Simulation summary

HSE06 predicts that ordered Sn0.5Si0.5O2 in F222 has a computed smallest direct gap of 4.262 eV.
HSE06 predicts that LiNbO3-type MgSnO3 (at 5 GPa) has a computed smallest direct gap of 4.500 eV.
GGA-PBE gives HfZrO4 in Pmmn (+1% uniaxial strain along [100]) a computed smallest direct gap of 4.156 eV.
GGA-PBEsol predicts that ScAl2GaO6 in R3 has a computed smallest direct gap of 4.783 eV.
GW (G0W0@PBE) gives NaNbS3 in R3c a computed smallest direct gap of 1.451 eV.
Experiment gives Ga0.75Al0.25As (alloy, F-43m) a band gap of 1.81 eV (film, 300 K, direct, reflectivity). LDA predicts that Ga3AlAs4 in Pmm2 has a computed smallest direct gap of 0.864 eV.
HSE06@PBE predicts that WSeTe in P63mc (+0.75% biaxial strain in the (0001) plane) has a computed smallest direct gap of 1.839 eV.
HSE06@PBE predicts that a nanosheet of WSTe has a computed smallest direct gap of 2.218 eV.
In the lab, ZnSnO3 (R-3) shows a band gap of 3.7 eV (powder, optical absorption). mBJ predicts that ilmenite-type ZnSnO3 in R-3 has a computed smallest direct gap of 3.073 eV.
HSE06 predicts that Mg2PI in P3m1 has a computed smallest direct gap of 2.901 eV.
HSE06 predicts that ordered Ba0.5Ca0.5H2 in Pmn21 has a computed smallest direct gap of 4.085 eV.
HSE06@PBE gives 1T-SnSSe (+1.5% biaxial strain in the (0001) plane, other dimensions held) a computed smallest direct gap of 1.682 eV.